First-principles data

compound & symmetry & case & method & remark & result & expt. \\
\hline
LiAgBi₂Se₄ & #10 & - & PET-OMat-S (machine-learned potential) & - & volume 25.0 Å³ per atom & - \\
PbMgSe₂ & #26 & - & DFT-HSE06 & - & calculated band gap 2.38 eV & - \\
ordered In₀.₅Ga₀.₅S₀.₅Te₀.₅ & #156 & - & r2SCAN+rVV10 & doubtful: it includes the strain energy of another functional's geometry & energy of formation -0.51 eV per atom & - \\
CuSe & I4/m & - & N12 & - & volume 20.5 Å³ per atom & CuSe (P63/mmc): volume 19.31 Å³/atom (diffraction) \\
Ir7In & Fm-3m & - & DFT-PBEsol & - & longitudinal speed of sound in a polycrystal 5.265 km/s; transverse speed of sound in a polycrystal 2.937 km/s; elastic Debye temperature 398.3 K & - \\
Ca₂V₂Ni₁₁Pd & #139 & - & SevenNet-0 (machine-learned potential) & - & lowest optical phonon at the zone centre (negative if imaginary) 67.52 cm⁻¹ & - \\
Cu4SnO5 & I4/m & - & MACE-MPA-0 (machine-learned potential) & - & bulk modulus 108 GPa & - \\
WMo₂TaO₈ & #10 & - & DFT-r2SCAN & - & density 8.418 g/cm³; mean distance to the nearest neighbour 1.982 Å; lattice constant a 4.944 Å; lattice constant b 2.769 Å; lattice constant c 9.867 Å; β of the conventional cell 90.02 ° & - \\
CuAu-ordered Ga2PAs & P-4m2 & -2% biaxial strain in the (001) plane & HSE06@PBE & - & calculated smallest direct gap 2.035 eV & GaP0.5As0.5 (alloy, F-43m): smallest direct gap 2.04 eV (polycrystal, 1e+17 carriers per cm³, 300 K, electroreflectance) \\
MgCu₂F₈ & #97 & - & DFT-r2SCAN & - & energy of formation -2.10 eV per atom & - \\
LaPt₂Zn₂ & #139 & - & N12 & - & lowest optical phonon at the zone centre (negative if imaginary) 69.97 cm⁻¹ & - \\
VNbO₅ & #129 & +0.75% uniaxial strain along [100] & rev-vdW-DF2 & doubtful & mean electron mass 1.50 electron masses & - \\
Mg₄AgAl₃ & #123 & - & DFT-r2SCAN & - & density of states within about 0.2 eV of the Fermi level 0.334 states/eV per atom; shear modulus (Hill average) 33.63 GPa; Young's modulus (Hill average) 85.40 GPa; elastic constant C11 106.9 GPa; elastic constant C12 29.39 GPa; elastic constant C13 45.19 GPa & - \\
HfNi₂As₂ & #139 & - & RPA@r2SCAN & - & energy of formation -0.38 eV per atom & - \\
Ga₃Al₄As₆Sb & #44 & - & PET-MAD-S 1.6 (machine-learned potential) & - & elastic Debye temperature 338.1 K & - \\
ZnTe & #181 & at 4 GPa & DFT-PBEsol & - & volume 23.6 Å³ per atom & ZnTe (F-43m) at ambient pressure: volume 28.22 Å³/atom (diffraction) \\